Computed values

Q: What does PET-OMat-S (machine-learned potential) give for GeSiO$_4$ in P2$_1$ (biaxially strained by -0.5% in the (001) plane) (remark: without LO-TO splitting)?
A: The ω$_{max}$(Γ) is 1132 cm⁻¹.

Task: estimate the PBEsol result for intermetallic TaIr$_3$ in Pm$\bar{3}$m (keeping the HfIr$_3$ lattice) (remark: without LO-TO splitting).
Answer: ω$_{max}$(Γ) 166 cm⁻¹

Q: What does PBE give for LuTaO$_4$ (lutetium tantalum oxide) in R$\bar{3}$m (remark: without LO-TO splitting)?
A: The ω$_{max}$(Γ) is 690 cm⁻¹.

Q: What does PET-OMat-S+D3(BJ) (machine-learned potential) give for HgZnTe$_2$ (mercury zinc telluride) in P$\bar{4}$m2 (-2.25% axial strain along [110] at fixed cross-section) (remark: without LO-TO splitting)?
A: The ω$_{max}$(Γ) is 183 cm⁻¹.

Q: What does CHGNet 0.3.0 (machine-learned potential) give for ZnTe (zinc telluride) in F$\bar{4}$3m (remark: without LO-TO splitting)?
A: The ω$_{max}$(Γ) is 156 cm⁻¹.
Measurements on ZnTe (F-43m) find a highest zone-centre phonon of 176.8 cm⁻¹ (inelastic neutron scattering at room temperature).

Q: What does PET-OMat-S (machine-learned potential) give for intermetallic NbNiCu$_2$ in F$\bar{4}$3m (remark: without LO-TO splitting)?
A: The ω$_{max}$(Γ) is 233 cm⁻¹.

Task: estimate the PBEsol result for Sc$_2$Al$_2$As$_3$N in I4/mmm (remark: without LO-TO splitting).
Answer: ω$_{max}$(Γ) 738 cm⁻¹

Q: What does r2SCAN give for SnSi11 in P-4m2 (+3% biaxial strain in the (001) plane) (remark: without LO-TO splitting)?
A: The ω$_{max}$(Γ) is 482 cm⁻¹.

Task: estimate the WC result for LiGa in Fd-3m (remark: without LO-TO splitting).
Answer: ω$_{max}$(Γ) 381 cm⁻¹

Q: What does PET-OMat-S (machine-learned potential) give for Ta$_2$NbGe$_3$ (tantalum niobium germanide) in P$\bar{3}$m1 (remark: without LO-TO splitting)?
A: The ω$_{max}$(Γ) is 243 cm⁻¹.

Q: What does MACE-MPA-0 (machine-learned potential) give for NaAgClBr in R3m (biaxially strained by +2% in the (0001) plane) (remark: without LO-TO splitting)?
A: The ω$_{max}$(Γ) is 146 cm⁻¹.

Task: estimate the PET-OMat-S (machine-learned potential) result for Ni5AuSn2 in Amm2 (remark: without LO-TO splitting).
Answer: ω$_{max}$(Γ) 235 cm⁻¹

Task: estimate the PET-OMat-S (machine-learned potential) result for L10 MgIn ((110)-plane biaxial strain: +2%, cell clamped out of plane) (remark: doubtful: it relaxed to a cell whose proportions differ from the given one's by over 8%; without LO-TO splitting).
Answer: ω$_{max}$(Γ) 170 cm⁻¹

Q: What does rigid-ion Morse (force field) give for ilmenite-type ZnSnO3 in R-3 (+3% biaxial strain in the (0001) plane, other dimensions held) (remark: without LO-TO splitting)?
A: The ω$_{max}$(Γ) is 712 cm⁻¹.

Task: estimate the PBE result for LiHV2O6 in R3 (remark: without LO-TO splitting).
Answer: ω$_{max}$(Γ) 1209 cm⁻¹

Task: estimate the MACE-MPA-0 (machine-learned potential) result for K$_2$PbSnCl$_6$ (potassium lead tin chloride) in P4/mmm (remark: without LO-TO splitting).
Answer: ω$_{max}$(Γ) 258 cm⁻¹

Q: What does PET-OMAD-S (machine-learned potential) give for In$_6$PAs$_5$ in P3m1 ((0001)-plane biaxial strain: +2.4%, cell clamped out of plane) (remark: without LO-TO splitting)?
A: The ω$_{max}$(Γ) is 298 cm⁻¹.

Q: What does PBEsol give for TlGaPAs in Pmm2 (biaxially strained by +1.5% in the (001) plane) (remark: without LO-TO splitting)?
A: The ω$_{max}$(Γ) is 301 cm⁻¹.

Task: estimate the PET-OMat-S (machine-learned potential) result for In6GaSbAs6 in R3m (remark: without LO-TO splitting).
Answer: ω$_{max}$(Γ) 234 cm⁻¹

Task: estimate the PET-MAD-S 1.6 (machine-learned potential) result for LiZnPTe$_4$ in I$\bar{4}$ (remark: without LO-TO splitting).
Answer: ω$_{max}$(Γ) 348 cm⁻¹

Task: estimate the PET-OMat-S (machine-learned potential) result for Ca$_4$In$_2$Mn$_2$O$_{11}$ (calcium indium manganese oxide) in P4/mmm (remark: not the ground state; without LO-TO splitting).
Answer: ω$_{max}$(Γ) 847 cm⁻¹

Task: estimate the PBE result for B2 TiRu in Pm-3m (-1.2% uniaxial strain along [110]) (remark: without LO-TO splitting).
Answer: ω$_{max}$(Γ) 227 cm⁻¹

Q: What does PET-MAD-S 1.6 (machine-learned potential) give for Ca$_2$Sc$_2$CAs$_2$ in P$\bar{6}$m2 (+3.6% axial strain along [0001] at fixed cross-section) (remark: without LO-TO splitting)?
A: The ω$_{max}$(Γ) is 378 cm⁻¹.

Q: What does MACE-MPA-0 (machine-learned potential) give for ZnCdGaAl$_3$O$_8$ in R3m (biaxially strained by -0.75% in the (0001) plane) (remark: without LO-TO splitting)?
A: The ω$_{max}$(Γ) is 769 cm⁻¹.